Task: estimate the rSCAN result for CaInSiH (P3m1).
Answer: electron band mass 0.26 m₀

Task: estimate the r²SCAN result for Tl2CdZnF6 (P4/mmm) (-1.2% biaxial strain parallel to (001)) (remark: doubtful: two programs disagree under PBEsol).
Answer: softest optical mode frequency at q = 0 (negative if unstable) -29.31 1/cm

Q: What does HSE06 give for Ti2FeIr2CuGa2 (P-4m2)?
A: The cell volume per atom is 13.6 Å^3/atom.

Q: What does HSE06 give for Zr2Rh6B (Fm-3m)?
A: The computed E_gap is 0.00 eV.

Task: estimate the AM05 result for NiAu (P4/nmm).
Answer: DOS within ~0.2 eV of EF 1.138 states/eV per atom, average electron speed at the Fermi level 2.186 10⁵ m/s, spin polarization near the Fermi level -63.30 % and maximum spin magnetic moment on a single atom 0.472 Bohr magnetons

Task: estimate the PBEsol result for RhIn2 (Fm-3m).
Answer: single-crystal elastic constant C44 32.34 GPa, Poisson's ratio (Hill) 0.366, longitudinal wave speed cL in a polycrystal 4.125 km/s, polycrystalline shear wave velocity 1.895 km/s and Debye temperature from elastic constants 231.4 K

Q: What does r²SCAN give for magnesium cyanamide (P6_3/mmc)?
A: The unit-cell parameter a is 3.254 angstrom, the cell length c is 9.422 angstrom, the density is 2.473 g/cc and the avg. NN distance rNN is 1.467 angstrom.

Task: estimate the r²SCAN+D3(BJ)-ATM result for InGa2Al2N5 (Imm2).
Answer: formation energy from the elements -0.92 eV per atom

Q: What does vdW-DF-C09 give for SrCaPd2Si2 (P4mm)?
A: The formation energy from the elements is -0.72 eV per atom.

Q: What does PBEsol give for H4SnNI3 (R3)?
A: The mh* (harmonic average over directions) is 0.239 m₀, the GH is 4.86 GPa, the aggregate Young's modulus Y (VRH) is 13.08 GPa, the single-crystal elastic constant C11 is 24.31 GPa and the single-crystal elastic constant C12 is 14.44 GPa.

Task: estimate the PBEsol result for V5Pd (Cmmm) (-2.25% uniaxial strain along [001]).
Answer: cell volume per atom 13.0 Å^3/atom

Q: What does MS0 give for La2AlGa (Amm2)?
A: The computed E_gap is 0.00 eV.

Q: What does HSE06 give for ZnSiAs2 (R3m) (at 4.5 GPa)?
A: The DOS within ~0.2 eV of EF is 0.041 states/eV per atom.

Task: estimate the PBEsol result for Sc4HfAg (P4/mmm).
Answer: softest optical mode frequency at q = 0 (negative if unstable) 53.98 1/cm, phonon contribution to the basal-plane electrical resistivity at room temperature 76.84 micro-ohm cm, phonon resistivity ρph parallel to c at room temperature 149.5 micro-ohm cm, dimensionless electron–phonon coupling λel-ph 0.750 and electron mean free path at room temperature 1.820 nm

Q: What does HSE06 give for platinum digermanide (Pnnm) (-1% biaxial strain parallel to (001))?
A: The DOS within ~0.2 eV of EF is 0.276 states/eV per atom, the ΔE vs. the undeformed cell is 3.359 meV atom⁻¹ and the ⟨σ∥⟩ (tension positive) is -2.966 GPa.

Task: estimate the PBEsol result for SnHg6S3Te4 (Cm) (remark: doubtful: the gap is so narrow that the bands may be inverted).
Answer: mh* (harmonic average over directions) 0.306 m₀

Task: estimate the HSE06 result for boron arsenide (P6_3/mmc).
Answer: computed E_gap 0.00 eV
In experiments on BAs (cubic (zinc blende), F-43m), the band gap is 1.82 eV (single crystal, 300 K, UV-visible absorption).

Task: estimate the HSE06 result for SiC (C2/m) (remark: without LO-TO splitting).
Answer: highest-frequency Γ mode without LO–TO splitting 976 1/cm
In experiments on SiC (3C (zinc blende), F-43m), the highest zone-centre phonon is 797.5 cm⁻¹ (292 K, FTIR reflectance).

Task: estimate the PET-MAD-S 1.6 (machine-learned potential) result for Ca2GaGe (Amm2).
Answer: cell volume per atom 25.4 Å^3/atom

Task: estimate the LDA result for Ga3P2As (Pmm2) (remark: doubtful: it includes the strain energy of another functional's geometry).
Answer: formation energy from the elements -0.37 eV per atom

Q: What does HSE06+D3(BJ) give for Hf2ZrSnSe8 (P3m1) (under +1.2% shear between [11-20] and [0001])?
A: The computed minimum vertical band gap is 1.715 eV.

Task: estimate the LDA result for Ag4Hg (Immm).
Answer: softest optical mode frequency at q = 0 (negative if unstable) 56.87 1/cm

Q: What does SOGGA11 give for 3R-MoSe2 (R3m)?
A: The computed minimum vertical band gap is 1.471 eV.
Measurements on MoSe2 (P63/mmc) find a smallest direct gap of 1.57 eV (300 K, A exciton transition energy, exciton binding not added).

Task: estimate the PBEsol result for Pb3Nb2O8 (R-3m).
Answer: formation energy from the elements -1.94 eV per atom

Q: What does r²SCAN give for SrCaAl2Si2O8F2 (C2) (-1.5% biaxial strain in the (010) plane)?
A: The softest optical mode frequency at q = 0 (negative if unstable) is 72.78 1/cm, the ⟨ε∞⟩ is 2.804 and the static refractive index n(0) averaged over directions is 1.675.

Q: What does LDA give for CuIn2 (R-3m) (remark: doubtful: it includes the strain energy of another functional's geometry)?
A: The formation energy from the elements is 0.21 eV per atom.

Task: estimate the r²SCAN result for MgCd5Se2Te4 (P3m1).
Answer: electron band mass 0.12 m₀

Task: estimate the HLE16 result for NiS6F2 (C2/m).
Answer: electron band mass 1.73 m₀

Q: What does GAM give for SnGe6C (R3m)?
A: The formation energy from the elements is 0.31 eV per atom.

Task: estimate the r²SCAN+D3(BJ) result for Hf2GeS4Se2 (Cm).
Answer: density 5.666 g/cc, avg. NN distance rNN 2.407 angstrom, unit-cell parameter a 6.392 angstrom, cell parameter along the b axis 10.82 angstrom, cell length c 6.067 angstrom and angle β between the conventional lattice vectors a and c 90.79 deg

Q: What does OFR2 give for HfFeIrIn (F-43m) (-1.2% biaxial strain parallel to (110))?
A: The cell volume per atom is 15.5 Å^3/atom.

Q: What does PBEsol give for germanium dioxide (Pna2_1)?
A: The softest optical mode frequency at q = 0 (negative if unstable) is 85.05 1/cm, the ⟨ε∞⟩ is 2.884 and the static refractive index n(0) averaged over directions is 1.698.
In experiments on GeO2 (P42/mnm), the electronic permittivity is 4.4 (along c). In experiments on GeO2 (quartz, P3121), the refractive index is 1.735.